cadmium monosulfide (P6₃/mmc) by PBEsol => shear modulus (Hill average) 16.38 GPa, Young's modulus (Hill average) 46.11 GPa, energy relative to the wurtzite structure 129.4 meV/atom, Poisson's ratio (Hill average) 0.407, longitudinal speed of sound in a polycrystal 4.187 km/s [experimental value: CdS (P63mc): shear modulus 15 GPa, Young's modulus 42 GPa, longitudinal speed of sound 4.5 km/s (300 K); CdS (hexagonal, P63mc): Poisson's ratio 0.38 (293 K, polycrystal average from single-crystal data)]
fcc hafnium metal by PBE => volume 23 Å³ per atom [experimental value: Hf (P63/mmc): volume 22.38 Å³/atom (diffraction)]
TiTaMoAl₅ (P4/mmm) by LDA (remark: doubtful: it includes the strain energy of another functional's geometry) => formation energy -0.3 eV per atom
ZrVWC₂ (R3m) by r2SCAN (remark: without LO-TO splitting) => highest zone-center phonon frequency 665 cm⁻¹
wurtzite gallium mononitride (P6₃mc) by PET-OMAD-S (machine-learned potential) => volume 11 Å³ per atom [experimental value: volume 11.52 Å³/atom (diffraction)]
BiGaN₂ (P-4m2) by PBEsol => density 8.246 g/cm³, mean distance to the nearest neighbour 2.080 Å, lattice constant a 3.450 Å, lattice constant c 5.188 Å, mean distance from the Bi site to its 4 nearest neighbours 2.358 Å
AlBAs₂ (P-4m2) by PET-OMAD-S (machine-learned potential) => bulk modulus 91 GPa
Mg3PbS4 (Pm-3m) by LAK => density of states within about 0.4 eV of the Fermi level 0.014 states/eV per atom, energy of mixing from PbS and MgS in the Fm-3m structure 218.8 meV/atom
ScGaAl2N4 (P4mm) by PBE0 => theoretical smallest direct gap 2.609 eV
B11 TiAg (P4/nmm), -1.5% (001) biaxial strain by r2SCAN => volume 17 Å³ per atom [experimental value: unstrained TiAg (P4/mmm): volume 17.17 Å³/atom (diffraction)]
MgZnO2 (P-6m2), -3% biaxial strain in the (0001) plane by PBEsol => lattice constant a 3.367 Å, lattice constant c 4.410 Å, density 4.666 g/cm³, mean distance to the nearest neighbour 1.944 Å, shortest distance from Mg to its first shell of neighbours 1.944 Å, longest distance from Mg to its first shell of neighbours 2.205 Å
strontium acetylide-I, uniaxial [110] strain of -1% by PBEsol => energy relative to the unstrained cell 0.686 meV/atom, uniaxial stress, positive in tension -1.037 GPa
NiAgAl (I4mm), at the lattice parameters of NiCuAl by PBEsol => resistivity times mean free path, ρλ (in the basal plane) 6.847 10⁻¹⁶ Ω m², resistivity times mean free path, ρλ (along c) 8.646 10⁻¹⁶ Ω m²
Tl₂CdCl₄ (I4/mmm), at the lattice parameters of Cs₂CdCl₄ by PBEsol (remark: doubtful) => hole mass (harmonic mean over directions) 1.291 m_e
ZrAgCuAl (P4mm) by r2SCAN => density of states within about 0.2 eV of the Fermi level 0.592 states/eV per atom, mean Fermi velocity 4.742 10⁵ m/s
MoSiC₂ (P-4m2) by r2SCAN => volume 12 Å³ per atom